DFT results

FrTlCl₃ (francium thallium chloride) (R3̄, #148), substitutional Rb on the Fr site, on 1 of 6 sublattice sites; hybrid DFT (HSE06); calculated energy gap between occupied and unoccupied states: 2.292 eV
Rb2 Se2 Te1 (Cmc2₁, #36), (110) facet, 12.7 Å slab; DFT (LDA) (remark: doubtful: it includes the strain energy of another functional's geometry); surface energy: 0.32 J/m²
Mg-Y-Pd-Ga compound Mg₃Y₃PdGa₂ (P31m, #157); r2SCAN+D3(BJ)-ATM; D(E) averaged from about 0.4 eV below to about 0.4 eV above E_F: 0.667 states/eV per atom
MgTiNi₂Sb₂ (magnesium titanium nickel antimonide) (I4̄2d, #122), substitutional Te on the Sb site, 12.5% Te doping; DFT (r2SCAN); a-axis lattice constant: 5.959 angstrom; lattice constant c: 11.94 angstrom; average nearest-neighbor distance at the 10-coordinate dopant site: 2.839 angstrom; volumetric strain based on volume per atom: 0.270 %
BaLa2Pt (R-3m); DFT-PBEsol; elastic-constant Debye temperature T_D: 106.5 K
Mg2YPd4Al (R-3m); BLYP; D(E) averaged from about 0.4 eV below to about 0.4 eV above E_F: 0.391 states/eV per atom
Ni₂Ge (dinickel germanide) (P6̄2m, #189), neutral vacant Ge site (site 1 of 2), Ge-rich case, periodic cell with 27 atoms; DFT (r2SCAN); E_form: 2.43 eV
La₂Pt₄Al₃Si (lanthanum platinum aluminum silicide) (P4̄m2, #115), substitutional Au on the Pt site (site 1 of 3), on 1 of 16 sublattice sites; hybrid DFT (HSE06) (remark: doubtful); substitution energy E_sub: 1.20 eV
Fe-Co-Pt-Ni compound Fe₃Co₂Pt₄Ni (Pmm2, #25), (110) facet, 4.3 Å slab; PBEsol+DMFT; largest persistent d-electron local moment in the paramagnet: 2.825 μ_B; largest equal-time local magnetic moment of any d shell: 2.979 μ_B
ZrCoSi (P4/nmm), (100) surface, 13.0 Å film; DFT-PBEsol; calculated E_gap: 0.00 eV
LaRu₂In₂B (lanthanum ruthenium indium boride) (P4/mmm, #123), neutral interstitial He atom, 24-atom cell, chemical potentials of the pure elements; DFT-PBEsol; E_form: 1.79 eV
ZrSe2 (P-6m2), sheet, 1 layer; HSE03; electron affinity χ: 5.49 eV [lab value: ZrSe2 (P-3m1): electron affinity = 5.02 eV ((001) face, photoemission threshold minus known band gap)]